formula & space group & case & theory & volume [Å³/atom] & experiment \\
\hline
LiMgAlF$_{6}$ & P312, #149 & - & HSE06 & 10.7 & - \\
La3AgSiS7 & P63 & - & HSE06 & 22.9 & volume 22.67 Å³/atom (293 K, diffraction) \\
CsAuO$_{2}$ & Cmcm, #63 & - & r2SCAN+rVV10 & 23.7 & - \\
Sn2SF2 & Imm2 & - & rev-vdW-DF2 & 20.2 & - \\
YFe$_{2}$ & P6$_{3}$/mmc, #194 & - & PBE & 16.2 & - \\
LiCoGe & P6$_{3}$/mmc, #194 & nonmagnetic calculation & r²SCAN & 12.1 & - \\
Na4Cu3Cr6S12 & P1 & - & r2SCAN+rVV10 & 16.8 & - \\
CeOs5B3 & Pm & - & r²SCAN & 13.2 & - \\
RbAg$_{3}$Cd(CN)$_{6}$ & P312, #149 & - & r²SCAN & 21.0 & - \\
NpNi$_{4}$Hg & F$\bar{4}$3m, #216 & - & r²SCAN & 14.3 & - \\
Mg2Mn2AsBr5 & P-3m1 & - & r2SCAN+U+rVV10 & 25.4 & - \\
Fe$_{3}$O$_{3}$(BO$_{3}$) & P6$_{3}$/m, #176 & - & r²SCAN & 10.3 & Fe3O3(BO3) (Pnma): volume 9.57 Å³/atom (diffraction) \\
Sr2PCl & C2/m & - & r²SCAN & 29.8 & - \\
ScCo2Sn & Fm-3m & - & r²SCAN & 15.0 & volume 14.81 Å³/atom (diffraction) \\
BaLa$_{3}$Fe$_{4}$O$_{12}$ & R32, #155 & - & r2SCAN+U & 12.2 & - \\
HfAu$_{2}$ & I4/mmm, #139 & nonmagnetic calculation & r²SCAN & 18.4 & - \\
bcc sodium & - & - & r²SCAN & 37.7 & volume 37.98 Å³/atom (78 K, diffraction) \\
tetragonal potassium hexabromoiridate(IV) & - & - & r²SCAN & 30.5 & - \\
LiFeS$_{2}$ & I$\bar{4}$2d, #122 & - & r2SCAN+rVV10 & 19.4 & - \\
Cs$_{2}$FeVO$_{5}$ & P2$_{1}$, #4 & - & r²SCAN & 20.9 & - \\
Lu$_{2}$ThS$_{4}$ & P2/m, #10 & - & r²SCAN & 23.7 & - \\
phosphorus triiodide & P6$_{3}$, #173 & - & HSE06+D3 & 37.2 & - \\
Sc5Ga3 & P63/mcm & - & r²SCAN & 21.0 & - \\
ScCoH$_{6}$ & Fm$\bar{3}$m, #225 & - & r²SCAN & 9.9 & - \\
K$_{2}$GdUO$_{6}$ & Fm$\bar{3}$m, #225 & - & r2SCAN+U & 16.1 & - \\
LiGdSe$_{2}$ & R$\bar{3}$m, #166 & - & r²SCAN & 23.7 & - \\
Ni2MnCl6 & Pnnm & - & r2SCAN+U+rVV10 & 19.9 & - \\
RbCrF4 & P4/mmm & - & r2SCAN+rVV10 & 15.3 & - \\
Ni$_{3}$In$_{2}$ & P6$_{3}$/mmc, #194 & - & r²SCAN & 15.1 & - \\
cadmium pyroborate & Pc, #7 & - & r2SCANh & 11.3 & Cd2B2O5 (P1): volume 11.68 Å³/atom (diffraction) \\
MoReN$_{2}$F$_{4}$ & Imm2, #44 & - & r2SCAN+U & 15.8 & - \\
cubic perovskite cesium calcium chloride & Pm$\bar{3}$m, #221 & - & r2SCAN+rVV10 & 30.9 & - \\